Calculated properties

Q: What does r²SCAN+D3(BJ)-ATM give for α-Mg2V2O7 (P21/c) (-3% uniaxial strain along [010])?
A: The volume per atom is 11 A^3/atom.
Experiment gives unstrained Mg2V2O7 (P21/c) a volume of 11.74 Å³/atom (diffraction).

Task: estimate the r²SCAN+SOC result for tetragonal Cs₂CrClBr₅ (I4mm) (antiferromagnetic order between adjacent (110) planes).
Answer: average DOS within approximately ±0.4 eV of the Fermi level 1.149 states/eV per atom, largest local spin magnetic moment μ_spin 2.772 Bohr magnetons and largest orbital moment magnitude on any atom 0.030 Bohr magnetons

Q: What does PET-OMat-S (machine-learned potential) give for NbNi2Al3 (P4/mmm) (remark: without LO-TO splitting)?
A: The ω_max(Γ) is 346 1/cm.

Task: estimate the HSE06 hybrid DFT result for rhombohedral Ga₂Al₅As₄Bi₃ (R3m).
Answer: computed energy band gap 0.0 eV

Q: What does r2SCAN meta-GGA give for orthorhombic Pd₂Pt₂Ni₃ (Cmmm)?
A: The average DOS within approximately ±0.2 eV of the Fermi level is 1.002 states/eV per atom, the spin polarization ratio near the Fermi energy is -42.37 % and the largest local spin magnetic moment μ_spin is 0.915 Bohr magnetons.

Q: What does GGA-PBEsol give for orthorhombic HfZr₃O₈ (C222) (using the HfTi₃O₈ cell parameters)?
A: The effective mass of electrons is 0.49 m_e.

Q: What does LAK give for ZrGe (P63/mmc) (started as wurtzite)?
A: The average DOS within approximately ±0.2 eV of the Fermi level is 0.175 states/eV per atom.

Task: estimate the DFT-LDA result for Y2Ga2Sn2N (I4/mmm) (remark: doubtful: it includes the strain energy of another functional's geometry).
Answer: formation energy per atom -0.7 eV/atom